1. In5NP3As (Imm2), (010) surface, 6.1 Å film: LDA ionization energy 5.00 eV
2. wolframite-type scandium tantalate(001) slab, t<sub>film</sub> = 7.7 Å: PBEsol ionization energy 6.52 eV
3. monoclinic HfSnS<sub>4</sub> (No. 10), atomically thin sheet, 2-layer-thick film: LDA ionization energy 6.73 eV
4. Zn2PI (R3m), sheet, 4 layers: rev-vdW-DF2 (remark: doubtful: the result may have an error that comes from the set-up or the analysis) ionization energy 4.18 eV
5. trigonal Al<sub>6</sub>SbP<sub>2</sub>As<sub>3</sub>(10-10) slab (No. 157), t<sub>film</sub> = 6.0 Å: PBE ionization energy 5.30 eV
6. orthorhombic GeSiO<sub>4</sub>(100) slab (No. 65), t<sub>film</sub> = 9.2 Å: WC ionization energy 7.76 eV
7. trigonal Al<sub>2</sub>NP(11-20) slab (No. 156), t<sub>film</sub> = 8.7 Å: PBE ionization energy 5.07 eV
8. HfTiS4 (Pc), (010) surface, 18.6 Å film: PBE ionization energy 6.00 eV
9. RbSrCO<sub>3</sub>F, thin film exposing the (11-20) face, about 8 Å thick, with sulfur in place of the outermost oxygen: HSE06@PBE ionization energy 6.12 eV
10. Sb2SSeTe (#160), 2D sheet, 1L nanosheet: r2SCAN+D3(BJ) (remark: doubtful) ionization energy 5.99 eV
11. trigonal InBP<sub>2</sub>(11-20) slab (No. 156), t<sub>film</sub> = 7.3 Å: WC ionization energy 4.89 eV
12. zinc-blende gallium phosphide(110) slab (No. 216), t<sub>film</sub> = 3.9 Å: PBE+D3(BJ) ionization energy 5.58 eV; vs experimental value: ionisation energy 6.01 eV ((110) face)
13. Ge2Sb2Te5 (Cm), (010) surface, 6.0 Å film: PBEsol ionization energy 4.39 eV
14. rhombohedral YSbI<sub>6</sub> (No. 146), atomically thin sheet, 1 ML: PBE+D3(BJ) ionization energy 6.24 eV
15. Lu2S3 (R-3c), (0001) surface, 6.0 Å film: PBEsol ionization energy 4.71 eV
16. fergusonite yttrium tantalate(010) slab (No. 15), t<sub>film</sub> = 5.5 Å: PBEsol ionization energy 6.95 eV
17. trigonal Ga<sub>2</sub>AlAs<sub>3</sub>(11-20) slab (No. 156), t<sub>film</sub> = 6.1 Å: SCAN ionization energy 5.36 eV
18. monoclinic Bi<sub>2</sub>Sb<sub>2</sub>Se<sub>3</sub>Te<sub>3</sub> (No. 6), atomically thin sheet, 2-layer-thick film: r2SCAN+rVV10 (remark: doubtful) ionization energy 5.16 eV
19. CaBe2As2 (P-3m1), (11-20) surface, 11.4 Å film: HSE06 ionization energy 4.26 eV
20. CuPt-ordered InGaAs<sub>2</sub>(11-20) slab, t<sub>film</sub> = 10.4 Å: r2SCAN ionization energy 5.12 eV
21. Janus SnSSe (No. 156), atomically thin sheet, 3-layer-thick film: PBE+D3(BJ) (remark: doubtful) ionization energy 6.34 eV
22. cubic potassium antimonide(110) slab, t<sub>film</sub> = 8.9 Å: HSE06@PBE ionization energy 3.12 eV; vs experimental value: K3Sb (phase not stated): ionisation energy 2.6 eV (film, effective photoemission threshold of photocathode)
23. YScN<sub>2</sub>, thin film exposing the (110) face, around 10 Å thick, {100} surface in the parent cubic setting: HSE06 ionization energy 3.71 eV
24. trigonal CdHgZn<sub>2</sub>S<sub>4</sub>(11-20) slab (No. 156), t<sub>film</sub> = 4.0 Å: HSE06@PBE ionization energy 6.77 eV